{"formula": "K6PdSi2 (potassium palladium silicide)", "sg": "R-3m", "case": "(01-12)-oriented surface", "xc": "r2SCAN", "γ_surf [J m⁻²]": 0.2}
{"formula": "Ti-Sn compound Ti2Sn", "sg": "P63/mmc", "xc": "PBEsol", "atomic volume [Å3/atom]": 18, "expt.": "volume = 17.81 Å³/atom (diffraction)"}
{"formula": "half-Heusler YNiSb", "case": "(2 1 0)-oriented surface, spin polarisation off", "xc": "r2SCAN", "γ_surf [J m⁻²]": 1.4}
{"formula": "Sc-Ru-Al compound Sc2RuAl3", "sg": "P63/mmc", "xc": "PBEsol", "ΔEf [eV/atom]": -0.6}
{"formula": "HfZr2Mn9", "sg": "P3m1", "xc": "r2SCAN", "bulk modulus [GPa]": 77}
{"formula": "Sr-Pd-Al compound Sr2PdAl2", "sg": "Immm", "case": "(1 0 0)-oriented surface", "xc": "r2SCAN", "γ_surf [J m⁻²]": 0.5}
{"formula": "Bi2GeTe4", "sg": "R-3m", "case": "compare: mixture", "xc": "BEEF-vdW against the same mixture relaxed again", "reaction energy for formation from competing phases with the BEEF-vdW functional [meV per atom]": 0.0}
{"formula": "Sc3SbTe2", "sg": "Immm", "xc": "the RPA on formation and cohesion (on r²SCAN's orbitals)", "ΔEf^RPA [eV/atom]": -1.20, "cohesive energy in the random-phase approximation [eV/atom]": 4.37}
{"formula": "Mg16S15I", "sg": "I-43m", "case": "(1 1 0)-oriented surface", "xc": "r2SCAN", "γ_surf [J m⁻²]": 0.6}
{"formula": "Ba2GdCu2CoO7", "sg": "Pmmm", "case": "interstitial O", "xc": "r²SCAN+U", "binding energy of a single interstitial O atom [eV]": 1.57, "relaxation volume of one O interstitial [Å^3]": 9.3, "total magnetic moment of the cell with one extra O atom relative to the pristine cell [μB]": 0.00, "unsigned volume change induced by one extra oxygen atom [Å^3]": 9.29}
{"formula": "La2Pt3Si (lanthanum platinum silicide)", "sg": "R-3m", "case": "(10-14)-oriented surface", "xc": "r2SCAN", "remark": "perhaps lowered by a distortion", "γ_surf [J m⁻²]": 1.0}
{"formula": "TiGeO4", "sg": "P-421m", "xc": "r2SCAN", "shear modulus G [GPa]": 131, "modulus of elasticity [GPa]": 333}
{"formula": "KAgHfTe3 (potassium silver hafnium telluride)", "sg": "P21/m", "xc": "r²SCAN+rVV10", "magnetic moment [Bohr magnetons per atom]": 0.0}
{"formula": "natrotantite (Na2Ta4O11)", "xc": "r2SCAN", "magnetic moment [Bohr magnetons per atom]": 0.0}
{"formula": "In2TeSe", "sg": "P-6m2", "case": "Te antisite on the In site", "xc": "the study of a defect in HSE06 (with r²SCAN+rVV10's lattice and size correction)", "EC − ED (HSE06) [eV]": 0.32, "acceptor transition level of the defect above the valence band maximum (HSE06) [eV]": 0.41, "deepest defect level from the nearest band edge (HSE06) [eV]": 0.32}
{"formula": "Mg-Cr-Ga compound Mg2CrGa3", "sg": "Cmcm", "xc": "r2SCAN", "maximum local moment m_max [μB]": 2.93, "saturation magnetization [T]": 0.00, "magnitude of the spin polarisation P at the Fermi energy [%]": 0.00, "E(lowest non-FM order) − E(FM) [meV per magnetic atom]": -344}
{"formula": "Mg2As2O7·2H2O", "sg": "P21/c", "case": "interstitial Li atom", "xc": "r2SCAN", "remark": "may include the filling of a band", "binding energy of a single interstitial Li atom [eV]": 0.45, "voltage on addition of one Li atom [V]": 0.45}
{"formula": "In5SnSb3Te", "sg": "P1", "xc": "r2SCAN", "crystal density [g/cm3]": 5.51, "energy above the lowest-energy combination of other phases [meV per atom]": 5, "energy of cohesion [eV/atom]": 2.76}
{"formula": "alpha-Cu(IO3)2", "xc": "r²SCAN+U", "shear modulus G [GPa]": 21, "modulus of elasticity [GPa]": 52}
{"formula": "ScZrN (scandium zirconium nitride)", "sg": "P-6m2", "xc": "r2SCAN", "magnetic moment [Bohr magnetons per atom]": 0.0}
{"formula": "LiCu2S2", "sg": "P-3m1", "case": "(10-11) surface", "xc": "r2SCAN", "work function [eV]": 5.3}
{"formula": "FeWN2", "sg": "P63/mmc", "case": "(0001) surface", "xc": "r2SCAN", "remark": "on (0001), with the saddle 0.53 eV below the gas", "r2SCAN E_act for surface dissociation of H2 (gas-phase initial state) [eV]": 0}
{"formula": "CaZnOS", "sg": "P63mc", "xc": "r²SCAN+rVV10", "remark": "no self-trapped carrier was found", "EST(h⁺) [eV]": 0.00}
{"formula": "Hg4SeS3", "sg": "Pmn21", "case": "(110) surface", "xc": "r²SCAN+rVV10", "remark": "perhaps lowered by a distortion", "γ_surf [J m⁻²]": 0.3}